[DFT-HSE06] BaO6SrWZn (space group F-43m, #216): computed least direct gap = 4.58 eV, computed band gap with spin-orbit coupling = 4.43 eV [experiment: BaO6SrWZn (Fm-3m): band gap 3.5 eV (powder, 295 K, diffuse reflectance)]
[DFT-HSE06] calcium metagermanate perovskite (space group Pnma, #62): computed least direct gap = 3.98 eV, density = 5.17 g/cm³, energy above competing phases = 95 meV/atom [experiment: density 5.17 g/cm³ (perovskite)]